{"compound": "MgTi2B6", "space_group": "#191", "system": "at the lattice parameters of MgSc2B6", "method": "PBEsol", "density of states within about 0.2 eV of the Fermi level [states/eV per atom]": 0.253}
{"compound": "B2 TiRu", "space_group": "#221", "system": "uniaxially strained by -3% along [111]", "method": "HSE06", "density of states within about 0.2 eV of the Fermi level [states/eV per atom]": 0.163, "mean Fermi velocity [10⁵ m/s]": 8.383, "energy relative to the unstrained cell [meV/atom]": 12.50, "uniaxial stress, positive in tension [GPa]": -9.749}
{"compound": "CdPtNiZn", "space_group": "#119", "method": "r2SCAN", "density of states within about 0.2 eV of the Fermi level [states/eV per atom]": 0.327, "mean Fermi velocity [10⁵ m/s]": 8.064, "Drude plasma energy (mean over directions) [eV]": 6.545, "Drude plasma energy (in the basal plane) [eV]": 5.793, "Drude plasma energy (along c) [eV]": 7.835, "resistivity times mean free path, ρλ (mean over directions) [10⁻¹⁶ Ω m²]": 10.24}
{"compound": "Co2FeSi", "space_group": "#225", "system": "uniaxially strained by -2.4% along [001]", "method": "LAK", "density of states within about 0.2 eV of the Fermi level [states/eV per atom]": 0.143, "spin polarisation near the Fermi level [%]": 93.24, "largest spin moment on one atom [μB]": 3.121, "measured": "unstrained Co2FeSi (L2_1 full Heusler, Fm-3m): ordered moment = 2.6 μB (for Fe, 300 K, XMCD at L2)"}